Computed values

rutile-type zirconium oxide in P42/mnm, No. 136 by DFT-PBEsol -> incompressibility 210 GPa [expt.: ZrO2 (P21/c): bulk modulus 187 GPa (single crystal, average of single-crystal elastic constants from Brillouin scattering)]
Ti4C3 in R-3m by DFT-PBEsol -> incompressibility 186 GPa
PbNb6S8 in P-3, No. 147 by DFT-PBEsol -> incompressibility 118 GPa
YTaNb2O6 in Amm2, No. 38 by DFT-r2SCAN -> incompressibility 175 GPa
hafnium trialuminide in I4/mmm, No. 139 by DFT-r2SCAN -> incompressibility 114 GPa
AuIn3Te5 in C222, No. 21 by r2SCAN+rVV10 -> incompressibility 33 GPa
Li3MgGeP3 in Cc, No. 9 by DFT-r2SCAN -> incompressibility 50 GPa
LiCuO in I4/mmm, No. 139 by DFT-r2SCAN -> incompressibility 80 GPa
SiC in P63 by DFT-r2SCAN -> incompressibility 222 GPa [expt.: SiC (phase not stated): bulk modulus 213.1 GPa (ceramic, hot-pressed, sample density 3.177 g/cm3, ultrasonic)]
Si3C2S2 in P42/nmc by r2SCAN+D4 -> incompressibility 63 GPa
BaPt in P63/mmc by r2SCAN+rVV10 -> incompressibility 58 GPa
CaPbLuTaO6 in P21 by DFT-r2SCAN -> incompressibility 142 GPa
AuCu3-type YIn3 in Pm-3m by DFT-r2SCAN -> incompressibility 61 GPa
CuNi3O4 in I4/mmm, No. 139 by r2SCAN+U -> incompressibility 205 GPa
Sc8Tc4Cu3Au in Pm-3m, No. 221 by DFT-r2SCAN -> incompressibility 122 GPa
Zr5Ti4 in P6/mmm, No. 191 by DFT-r2SCAN -> incompressibility 95 GPa
Ti2WB4 in Imm2, No. 44 by DFT-r2SCAN -> incompressibility 282 GPa
HfMo6S8 in P1 by DFT-r2SCAN -> incompressibility 97 GPa
dihafnium silicide in I4/mcm, No. 140 by DFT-r2SCAN -> incompressibility 148 GPa
CaAl2SiS6 in Cmce, No. 64 by DFT-r2SCAN -> incompressibility 36 GPa
Ba4Ca2NdAgHf8O24 in Pmm2, No. 25 by DFT-r2SCAN -> incompressibility 169 GPa
Ta2Ru4CdSn in I41/amd, No. 141 by r2SCAN+rVV10 -> incompressibility 250 GPa
ZnSnO2 in Pnnm, No. 58 by r2SCAN+rVV10 -> incompressibility 42 GPa
Ga4Si3P3N13 in P-43n, No. 218 by DFT-r2SCAN -> incompressibility 186 GPa